Simulation summary

Calculations on trigonal HgS2Zn [P3m1, trigonal] with Boltzmann equation in r²SCAN yield a ratio of coherence conductivity κc to total lattice thermal conductivity κL at 300 K (BTE with the r2SCAN functional) of 5.00 %, a κL anisotropy (max/min) at 300 K from the r²SCAN phonon BTE of 1.60, a minimum principal component of κph(300 K) from the BTE at the r²SCAN level of 1.44 W/(m K), an average phonon linewidth-to-frequency ratio at 300 K from the Boltzmann transport equation with r2SCAN of 4.00 %, a direction-averaged lattice contribution to the thermal conductivity at 300 K from Boltzmann transport theory at the r2SCAN level of 2.01 W/(m K) and a r2SCAN orientationally averaged lattice thermal conductivity κ_lat for 20 nm grains at 300 K of 1.1 W/(m K).
Calculations on Ga4SnSb2Se [I-42m] with G0W0 from r²SCAN (with r²SCAN's spin-orbit coupling added) yield a calculated direct QP gap (G₀W₀+SOC) of 0.38 eV and a lowest direct bandgap relative to the fundamental bandgap (one-shot GW with spin-orbit interaction) of 0.00 eV.
Calculations on Pr3Pd7As4 [C2/m] with r²SCAN yield a middle principal plasma frequency normalised by the highest of 0.78, a solar-weighted absorptance of a planar surface of 51 %, a T_vis (daylight, 10 nm thick film) of 29 %, a LSPR quality factor −ε′/ε″ (λ = 633 nm) of 0.00, a R(633 nm) of 42 % and a reflectance difference between polarizations at 633 nm of 8 points.
With AMSET without the carriers' screening of phonons (r²SCAN's bands fitted to HSE06's, with spin-orbit coupling), we obtain for monoclinic Ga4In2O9 [C2/m, monoclinic] (temperature: 900, bands: hse06, carriers: electrons, doping: 19) a μn at 900 K from AMSET of 20 cm² V⁻¹ s⁻¹, an electron mobility μe at 900 K along the second-highest-mobility axis (AMSET) of 20 cm² V⁻¹ s⁻¹, a fraction of electron scattering due to polar phonons in the pure crystal at 900 K of 99 %, a 1/τ_POP (electrons, pure crystal, 900 K) of 312.9 per ps, a μn from AMSET at 900 K and 10¹⁹ electrons/cm³ of 17 cm² V⁻¹ s⁻¹ and a σ (AMSET, ne = 10¹⁹ cm⁻³, T = 900 K) of 28 S/cm.
Calculations on rhombohedral O11Rb2Ta4 [R-3c, rhombohedral] with r²SCANh yield a formation energy per atom of -2.99 eV/atom.
Calculations on orthorhombic Ca2InN [Cmcm, orthorhombic] with PBEsol yield a calculated bandgap energy of 0.00 eV. In the lab, Ca2InN (Cmcm) shows a band gap of 0 eV (a metal, no gap).
With Boltzmann equation in r²SCAN+U, we obtain for orthorhombic trinickel bis(arsenate) (remark: without scattering by spins) a r2SCAN+U Boltzmann-transport phonon thermal conductivity anisotropy factor (highest/lowest direction) at T = 300 K of 1.28, a smallest principal value of the lattice thermal conductivity tensor at 300 K from the Boltzmann transport equation with r²SCAN+U of 12.98 W/(m K), a r2SCAN+U BTE lattice thermal conductivity κ_lat at 300 K, averaged over x, y and z of 14.82 W/(m K) and a r2SCAN+U direction-averaged lattice thermal conductivity κL for 50 nm grains at 300 K of 6.2 W/(m K).
With HSE06, we obtain for CdBe4Te5 [I-4] a calculated smallest direct gap of 3.30 eV, a theoretical density of 5.34 g/cm3 and an energy above the convex hull of competing phases of 31 meV/atom.
Calculations on orthorhombic sodium triniobate [Pmmn, orthorhombic] with r²SCAN yield a B0 of 68 GPa.
Calculations on the (100) surface of Ta3Al [Pm-3n] with r²SCAN yield a WF of 4.00 eV.
With an independent-particle absorption spectrum (r²SCAN+U, shifted to HSE06's gap), we obtain for wolframite-type MnMoO4 [P2/c] (gap: HSE06, wavelength: 365, thickness: 500) a calculated absorption onset relative to the band gap of 0.16 eV, a real refractive index (365 nm) of 2.75 and a Δn(365 nm) of 1.064. In the lab, MnMoO4 (C2/m) shows a refractive index of 2.11 (mean index, strongly birefringent).
Calculations on the (001) face of stannite Cu2HgSiTe4 with r²SCAN yield a surface energy per unit area of 0.32 J m-2.
With r²SCAN's bands fitted to HSE06's (without spin-orbit coupling), we obtain for BiGa2Se4 [P4/nnc] (temperature: 900, bands: hse06, carriers: electrons, doping: 19) a HSE06 band gap of the band structure used of 2.65 eV.
Calculations on La2YSb2 [Pnma] with PBEsol (remark: the magnetic order is undecided) yield a site magnetic moment (max.) of 0.11 μ_B, a magnetisation μ0M of 0.05 T, a magnitude of the spin polarization at the Fermi level of 16 % and a magnetic energy difference ΔE = E_other − EFM (lowest-energy other order) of 2 meV per magnetic atom.
Calculations on the (130) face of orthorhombic CaO6V4 [Cmcm, orthorhombic] with r²SCAN yield a WF of 2.28 eV.
With the Bethe-Salpeter equation (on r²SCAN's bands), we obtain for KSbP2S6 [P21] (gap: HSE06) a BSE-calculated electron–hole binding energy of the lowest-lying spin-singlet exciton of 0.372 eV, an E(first non-dark singlet) − E(S1) of 0.000 meV and a singlet–triplet energy gap ΔEST of 132.3 meV.
Calculations on Ba4Fe2S4I5 [I4/m] with r²SCAN yield a formation energy per atom of -1.77 eV/atom.
Calculations on NaNi4H8 [C2/m] with r²SCAN, harmonic yield an upper limit of the r2SCAN phonon spectrum of 1304 cm-1, a lowest cell-doubling phonon frequency (r2SCAN, negative if imaginary) of 8 cm-1, a first phonon band gap edge ratio from r2SCAN (upper/lower, 1 when there is no gap) of 3.22 and a r2SCAN harmonic volumetric specific heat at 298 K of 1.985 MJ/(m³·K).
Calculations on cubic HfSe8Sr6 [Fm-3m, cubic] with r²SCAN yield a B0 of 41 GPa.
Calculations on hexagonal titanium carbosilicide [P6_3/mmc, hexagonal] with anisotropic Eliashberg theory in r²SCAN yield a r2SCAN superconducting critical temperature from the anisotropic Eliashberg equations with any spin–orbit coupling (SOC) correction applied of 0.5 K.
With Meep, on r²SCAN, we obtain for Sc2Cu2In [P4/mbm] a polarization extinction ratio (PER) of the wire grid at 365 nm of 21.4 dB and a wire-grid polarizer transmittance at 365 nm of 65 %.
Calculations on trigonal GaO3Si [P-31m, trigonal] with PBEsol yield an elastic shear modulus of 74 GPa and a Young's modulus E of 190 GPa.
Calculations on rhombohedral GaMn2O6Pa [R3, rhombohedral] with r²SCAN yield a magnetization M of 0.00 Bohr magnetons per atom.
Calculations on h-gallium monotelluride with AMSET without the carriers' screening of phonons (r²SCAN's bands fitted to HSE06's, with spin-orbit coupling) yield a μn at 300 K from AMSET of 341 cm² V⁻¹ s⁻¹, a maximum n-type power factor at 300 K (AMSET) of 18.6 μW/(cm K²), a Seebeck coefficient calculated with AMSET at 300 K and an electron concentration of 10¹⁹ cm⁻³ of -241 uV/K, a zT_max (n-type, 300 K, assumed κ_lat) of 0.42, an electron mobility μe at 300 K along the second-highest-mobility axis (AMSET) of 350 cm² V⁻¹ s⁻¹ and a 1/τ_POP (electrons, pure crystal, 300 K) of 17.5 per ps. In experiments on GaTe (C2/m), the electron mobility is 14 cm²/(V s) (298 K).
With r²SCAN+rVV10, we obtain for hexagonal CaGa2P2 [P6_3/mmc, hexagonal] a highest principal lattice thermal conductivity (LTC) at 300 K from an r2SCAN phonon BTE calculation of 11.49 W/(m K).
With PBEsol, quasi-harmonic to first order, we obtain for Y2Al2Sn3 [C2/m] a PBEsol coefficient of linear thermal expansion (CLTE) at 300 K, averaged over the three axes of 14.3 ppm/°C, an average linear thermal expansion coefficient from 300 to 1000 K calculated with PBEsol of 14.9 ppm/°C, a PBEsol Grüneisen parameter γ at 300 K of 1.63 and a thermal pressure coefficient αK_T at 300 K (PBEsol) of 2.69 MPa/K.
Calculations on cubic CuNi7 [Fm-3m, cubic] with r²SCAN yield an average volume per atom of 10.6 Å3/atom.
With r²SCAN, we obtain for tetragonal Lu4Se3Si [I4/mmm, tetragonal] a magnetization M of 0.00 Bohr magnetons per atom.
Calculations on InAl2P3 [Cmc21] (wavelength: 213, thickness: 1200, diameter: 40, bias: 3, gap: HSE06, bands: semilocal) with HSE06, with r²SCAN's spin-orbit correction yield a calculated band gap energy Eg of the photodiode material of 2.52 eV.
Calculations on BaGe2P2 [P42mc] with r²SCAN+rVV10 yield a B0 of 57 GPa.
Calculations on tetragonal Al5Mn2Ti [I4/mmm, tetragonal] with PBEsol yield a mean current spin polarization ⟨P⟩ (e-ph scattering only) of -6 %, a maximum spin polarization of the phonon-limited current over all directions of 38 %, a magnitude of the mean phonon-limited current spin polarization of 6 % and an electrical resistivity due to phonon scattering at 300 K along the least resistive direction of 20.05 μΩ cm.
Calculations on tetragonal CuGaGeS4 [I-4, tetragonal] with the Wannier-Mott model (on r²SCAN's masses and permittivity) yield an excitonic binding energy EB from the Mott–Wannier model of 0.051 eV and an a_exc (Wannier-Mott) of 19.9 Å.